1. Al3GaN4 (Cm, no. 8): GGA-PBEsol calculated bandgap 3.5 eV; vs measured: Al3GaN4 (alloy, P63mc): band gap 5.2 eV (film, doped, 295 K, photoluminescence)
2. Co2Si4TiZr (Pm, no. 6): GGA-PBE calculated bandgap 0.0 eV